DFT results

Li7Mn4IrO12 in C2; r2SCAN; ρ_calc: 5.184 g cm⁻³; average nearest-neighbour interatomic distance: 1.965 angstrom; unit cell dimension a: 5.070 angstrom; unit-cell parameter b: 8.610 angstrom; lattice constant c: 9.681 angstrom; conventional unit cell angle β: 98.45 deg
MgVAsO6 in Cm, at 3 GPa; GLLB-SC; calculated lowest direct band-gap energy E_dir: 3.903 eV
zinc-blende CdS in F-43m; HSE06; calculated E_g: 1.75 eV [measured: band gap = 2.4 eV (sphalerite)]
Sn2HF in P-4m2, at 6 GPa; PET-OMat-S (machine-learned potential) (remark: doubtful: it relaxed to a cell whose proportions differ from the given one's by over 8%); average volume per atom: 16.8 Å3/atom
CaHfTa2O8 in P2, -2.4% strain applied along the [001] axis; HSE06@PBE; calculated lowest direct band-gap energy E_dir: 5.988 eV
Cd2InAl3O8 in Cm, +1.5% (001) biaxial strain; PBEsol; unit cell dimension a: 18.27 angstrom; unit-cell parameter b: 3.249 angstrom; lattice constant c: 5.505 angstrom; ρ_calc: 5.621 g cm⁻³; average nearest-neighbour interatomic distance: 1.955 angstrom; shortest center-to-vertex distance in the In coordination polyhedron: 2.171 angstrom
Ba2TiTaO6 in P4/mmm, (001) plane strained biaxially by +2%, remaining dimensions unchanged; MACE-MPA-0 (machine-learned potential); strain energy: 12.59 meV per atom; mean in-plane stress σ_∥ (positive = tensile): 6.940 GPa
SrTaNb2O6 in Amm2; LDA; formation energy from the elements: -2.66 eV/atom
Ti2NbN3 in P-3m1; PET-MAD-S 1.6 (machine-learned potential); formation energy from the elements: -1.71 eV/atom
SnSi3Ge4 in Cm, +0.75% biaxial strain in the (100) plane; PBEsol; calculated E_g: 0.00 eV
Ti3Ir3GeSi2 in P-62m; MACE-MPA-0 (machine-learned potential); average volume per atom: 14.9 Å3/atom
TiP-type zirconium monoarsenide; PET-OMat-S (machine-learned potential); average volume per atom: 20.6 Å3/atom [measured: volume = 20.16 Å³/atom (diffraction)]
AlIn2GaO6 in P-6m2; PBE; minimum optical phonon frequency ω_min at the Γ point (imaginary modes negative): 85.64 cm⁻¹
GaAl2PAs2 in P3m1, +0.75% (0001) biaxial strain; PBE; average volume per atom: 22.9 Å3/atom
Li8HfO6 in R-3, +2.4% biaxial strain in the (11-20) plane; PBEsol; lattice constant c: 15.72 angstrom; ρ_calc: 4.041 g cm⁻³; average nearest-neighbour interatomic distance: 1.940 angstrom; shortest center-to-vertex distance in the O coordination polyhedron: 1.863 angstrom; longest center-to-vertex distance in the O coordination polyhedron: 2.492 angstrom; out-of-plane strain normal to (11-20): -1.485 %
CoBi2Te4, sheet; LDA (VWN); N(E) within ~0.2 eV of E_F: 0.501 states/eV per atom; spin polarization near E_F: 43.76 %; maximum site-projected spin moment: 0.720 μB
AgTe3 in R3m; PET-MAD-S 1.6 (machine-learned potential); formation energy from the elements: 0.10 eV/atom
Na2LiS3 in Amm2, +2% (001) biaxial strain; HSE06; calculated lowest direct band-gap energy E_dir: 2.739 eV
Fe2PtNi9 in P4/mmm, +1% (001) biaxial strain; EAM (force field); strain energy: 1.002 meV per atom; mean in-plane stress σ_∥ (positive = tensile): 1.357 GPa
Ba2SnTiO6 in Fm-3m, -2% (001) biaxial strain; PBE; calculated lowest direct band-gap energy E_dir: 2.894 eV
γ-germanium(IV) nitride; PBE; minimum optical phonon frequency ω_min at the Γ point (imaginary modes negative): 142.7 cm⁻¹; average ε_∞: 7.063; long-wavelength refractive index n_∞ averaged over polarisation directions: 2.658; birefringence n_∥ − n_⊥ relative to the optic axis: 0.000 [measured: refractive index = 2.4 (Brillouin scattering combined with laser ultrasonics)]
NiAgAl2 in R3m; EAM (force field) (remark: doubtful: it relaxed to a cell whose proportions differ from the given one's by over 8%); elastic stiffness c44: 32.56 GPa; Poisson's ratio ν_H in the Hill approximation: 0.348; longitudinal sound velocity v_l (polycrystalline): 5.127 km/s; transverse sound velocity v_t of the polycrystalline aggregate: 2.475 km/s; elastic-constant Debye temperature T_D: 332.2 K
Cd3PSb in Cmme; PBEsol; formation energy from the elements: 0.14 eV/atom
In3Cu5O4 in C2; r2SCAN; unit cell dimension a: 6.125 angstrom; unit-cell parameter b: 7.358 angstrom; lattice constant c: 8.876 angstrom; ρ_calc: 6.071 g cm⁻³; average nearest-neighbour interatomic distance: 1.949 angstrom; conventional unit cell angle β: 96.67 deg